[r2SCAN+D4] ZnGa2SeS3 (Cm): volume = 21.2 Å³/atom
[PBEsol] AgHTe (P2_1/m): volume = 19.4 Å³/atom
[r2SCAN] LiCu2BiS4 (I-42m), +0.75% biaxial strain in the (001) plane: volume = 21.0 Å³/atom
[WC] Mg3BN3 (P4/mmm), started as Pmmm: volume = 10.9 Å³/atom; vs lab value: Mg3BN3 (P63/mmc): volume 12.46 Å³/atom (diffraction)
[LDA] CdSb2 (Pna2_1): volume = 33.8 Å³/atom
[r2SCAN+SOC] MoAl2Cu (Pmmm): volume = 14.1 Å³/atom
[PBEsol] full-Heusler TiRu2Sn: volume = 15.1 Å³/atom
[r2SCAN+D3(BJ)] KSrHgSb (F-43m): volume = 32.3 Å³/atom
[MACE-MPA-0 (machine-learned potential)] thortveitite-type Sc2Ge2O7 (C2/m): volume = 12.9 Å³/atom
[AM05] In2Al3As3Sb2 (Imm2): volume = 27.5 Å³/atom
[HSE06] SnGe5Se5Te (P3m1): volume = 24.7 Å³/atom
[MACE-MPA-0 (machine-learned potential)] CsRbThPbS4 (P2/m): volume = 31.9 Å³/atom
[HISS+SOC] Ru2AgGa4 (I4/mmm): volume = 15.4 Å³/atom
[LDA] Ag2PbSiS2Se2 (Fmm2): volume = 23.6 Å³/atom
[PBEsol] CsZnBiF6 (P312), -0.5% biaxial strain in the (10-10) plane: volume = 20.7 Å³/atom
[PBEsol] Y2CrN (C2/m): volume = 18.7 Å³/atom